First-principles data

compound, symmetry, case, experimental value, theory, remark, result
Hg5SSeTe3, "Cm, no. 8", "Bi_Te center (site 3 of 3), sublattice concentration 1/9", -, rMS-RPBEl, doubtful, total magnetization of the cell 0.420 μB; maximum spin magnetic moment on a single atom 0.063 μB
Ta3CSe3, -, "neutral C vacancy in a sheet, 28-atom cell, from the pure elements", -, PBEsol, -, energy of formation 2.46 eV
Cu2MnNi, "I-4m2, no. 119", "(100) facet, d_slab = 7.2 Å", -, r²SCAN, -, average distance from each atom to its closest neighbor 2.473 Å; geometric slab thickness excluding atomic radii 5.615 Å; separation of the closest pair of atoms 2.426 Å
C5HfTa3W, "I4mm, no. 107", -, -, PET-OMat-S (machine-learned potential), -, Voigt–Reuss–Hill shear modulus 180.9 GPa; Young's modulus (Voigt–Reuss–Hill average) 452.4 GPa; elastic stiffness c11 540.6 GPa; elastic stiffness c12 232.7 GPa; elastic stiffness c13 129.9 GPa; elastic stiffness c33 656.4 GPa
Al3PtSi2Y3, "P-62m, no. 189", "neutral Y_i center, 27 atoms per supercell, pure elements as reference", -, HSE06, doubtful: it includes the strain energy of another functional's geometry, energy of formation 6.29 eV
Cu8Ge, I4/mmm, "(110) surface, 10.7 Å film", -, r²SCAN, -, γ_surf 1.78 J m⁻²
BiSb3Te6, "P21/m, no. 11", "(010) facet, d_slab = 8.5 Å", -, rMS-RPBEl, doubtful: it includes the strain energy of another functional's geometry, γ_surf 0.13 J m⁻²
CoGaHfRh, "F-43m, no. 216", -, -, MACE-MPA-0 (machine-learned potential), -, enthalpy of formation -0.68 eV atom⁻¹
RhCoP, P4/nmm, "(100) surface, 3.5 Å film", -, r²SCAN, -, average distance from each atom to its closest neighbor 2.204 Å; geometric slab thickness excluding atomic radii 1.856 Å; separation of the closest pair of atoms 2.173 Å
GaInN2, "Pmc21, no. 26", -, -, LDA, doubtful: it includes the strain energy of another functional's geometry, enthalpy of formation -0.61 eV atom⁻¹
Mo2NbW, "Fm-3m, no. 225", -, -, PBEsol, -, density of states within about 0.4 eV of the Fermi energy 0.494 states/eV per atom
Co2RuSc3Sn3, "P-62m, no. 189", "(10-10) facet, d_slab = 19.2 Å", -, HSE06, -, calculated E_g 0.00 eV
Bi3Zr4, "I-43d, no. 220", "neutral Zr_i center, 28-atom host supercell, Zr-rich regime", -, r2SCAN+SOC, doubtful: it includes the strain energy of another functional's geometry, energy of formation 2.57 eV
AgCu4Zn5, "P4/mmm, no. 123", "(110) facet, d_slab = 8.1 Å", -, HSE06, doubtful: it includes the strain energy of another functional's geometry, γ_surf 1.16 J m⁻²
AuGeLa2, "P4/mmm, no. 123", "neutral La_Au center, 32-atom supercell", -, PBEsol, -, density of states within about 0.4 eV of the Fermi energy 0.923 states/eV per atom
Sc5Al3, I4/mmm, "(100) surface, 4.3 Å film", -, r²SCAN, -, average distance from each atom to its closest neighbor 2.844 Å; geometric slab thickness excluding atomic radii 3.434 Å; separation of the closest pair of atoms 2.760 Å
Al4Au3Ca2In, "P-4m2, no. 115", "Cd_In center, sublattice concentration 1/4", -, HSE03, -, density of states within about 0.4 eV of the Fermi energy 0.366 states/eV per atom
BaAg2BSe4, I-42m, "(100) surface, 13.6 Å film", -, LDA, -, calculated E_g 0.00 eV
Au2Ag, I41/amd, "neutral Au vacancy (next to 6 Ag and 6 Au), 24-atom cell, Ag-rich", -, SOGGA, doubtful: it includes the strain energy of another functional's geometry, energy of formation 1.26 eV
Hf3S5Te3Zr, "P3m1, no. 156", "neutral S_i center, 48 atoms per supercell, pure elements as reference", -, r2SCAN+D3(BJ), -, energy of formation 1.16 eV
NiSc, -, "thin film exposing the (110) face, thickness ≈ 9 Å, Cu substituted for the outermost Ni", -, BEEF-vdW, -, density of states within about 0.2 eV of the Fermi energy 0.978 states/eV per atom
Bi2MgO6, "P42/mnm, no. 136", "(001) facet, d_slab = 19.6 Å", "bulk Bi2MgO6 (P42/mnm): band gap 1.8 eV (powder, optical band gap)", HISS+SOC, -, calculated E_g 2.40 eV
lanthanum titanium trioxide, "R-3c, no. 167", "neutral Va_O center, 30-atom supercell", -, PBEsol, -, density of states within about 0.4 eV of the Fermi energy 0.474 states/eV per atom
CoFe2Mn3, "Cmm2, no. 35", "(010) facet, d_slab = 5.9 Å", -, r²SCAN, -, γ_surf 1.79 J m⁻²
Ir2Ni8Zn, "C2/m, no. 12", "(100) facet, d_slab = 12.2 Å", -, HSE06, -, density of states within about 0.2 eV of the Fermi energy 0.239 states/eV per atom; spin polarisation in the vicinity of the Fermi level 20.52 %; maximum spin magnetic moment on a single atom 1.107 μB
AgCu9, "Pmmm, no. 47", "(110) facet, d_slab = 6.3 Å", -, PBEsol, doubtful, workfunction 4.87 eV
BiIn3Sb2Te9, "Cm, no. 8", "isolated sheet, 2 monolayers", -, BEEF-vdW, doubtful, ionisation energy 5.37 eV
Ca2Cu4Ga2La, "C2/m, no. 12", "(001) facet, d_slab = 16.1 Å", -, r²SCAN, -, γ_surf 0.84 J m⁻²
Al2GeSe, "I-42d, no. 122", "(110) facet, d_slab = 10.1 Å", -, r²SCAN, -, ionisation energy 5.21 eV
CCrN2Ti2, "Immm, no. 71", "(010) facet, d_slab = 8.3 Å", -, HISS, doubtful: it includes the strain energy of another functional's geometry, γ_surf 1.59 J m⁻²
L12-ordered Fe3Pt, -, "(311) facet, d_slab = 4.4 Å", -, PBEsol+DMFT, -, maximum PM-phase persistent d-shell moment 2.795 μB; max. d-shell μ_inst 2.933 μB
HfN3Y2, "I4/mmm, no. 139", "(001) facet, d_slab = 14.1 Å", -, HSE06, -, density of states within about 0.2 eV of the Fermi energy 0.242 states/eV per atom